DFT results

BaYCu2O5 (space group P4/mmm, #123) was studied in PET-OMAD-S (machine-learned potential), where its volume per atom equals 12.1 Å³/atom. Within rVV10, MnCoNiSi (space group F-43m, #216) is found to have an E_form of -0.30 eV atom⁻¹. Within PBE, nickel arsenide (space group Cmc21, #36) is found to have a calculated bandgap energy of 0.00 eV. In the lab, NiAs (niccolite, P63/mmc) shows a band gap of 0 eV (metallic, no gap). BiSbSeTe2 (space group C2/m, #12) (+0.8% (100) biaxial strain) was studied in rev-vdW-DF2, where its volume per atom equals 32.0 Å³/atom. Within SevenNet-l3i5 (machine-learned potential), InGaTe2 (space group I222) (at 4 GPa) is found to have a volume per atom of 27.4 Å³/atom. PbSiCl6 (space group P312) (+2.25% shear strain between [11-20] and [0001]) was studied in r2SCAN, where its electron effective mass equals 1.33 m_e. Within PBEsol, a freestanding sheet of In2PBr (biaxial in-plane strain ε = +2.4%) (remark: doubtful: the k-points may have missed a band edge, or a crossing of bands) is found to have an IP of 5.69 eV. Within HSE06@PBE, ZnSn3O4 (space group P4mm) is found to have a calculated smallest valence-to-conduction band gap at the same k-point of 2.301 eV. RuCo (space group R-3m, #166) was studied in PBEsol (remark: not the ground state), where its volume per atom equals 11.9 Å³/atom. fluorite-type PtSn2 was studied in PBE (remark: without LO-TO splitting), where its highest phonon wavenumber at q = 0 (without LO–TO splitting) equals 135 cm-1. MgHg3Zn2S6 (space group P3m1, #156) was studied in PET-MAD-S 1.6 (machine-learned potential), where its volume per atom equals 23.3 Å³/atom. Within r2SCAN, zirconium monogermanide (space group Fm-3m, #225) is found to have a volume per atom of 20.5 Å³/atom. tiemannite (mercury selenide) ((001) plane strained biaxially by +4.5%, remaining dimensions unchanged) was studied in PET-OMAD-S (machine-learned potential) (remark: without LO-TO splitting), where its highest phonon wavenumber at q = 0 (without LO–TO splitting) equals 101 cm-1. Experimentally, unstrained HgSe (F-43m) has a highest zone-centre phonon of 132 cm⁻¹ (far-infrared reflectivity). B-tantala was studied in r2SCAN+rVV10, where its calculated smallest valence-to-conduction band gap at the same k-point equals 3.788 eV. When Ta2O5 (Amm2) is measured, the band gap is 4.0 eV (powder, diffuse reflectance). ZrNb5N6 (space group Cmmm, #65) was studied in r2SCAN, where its first-shell N bond distance (max.) equals 2.342 angstrom. AuAsSn2O6 (space group Pmm2, #25) was studied in PBE, where its E_form equals -0.91 eV atom⁻¹.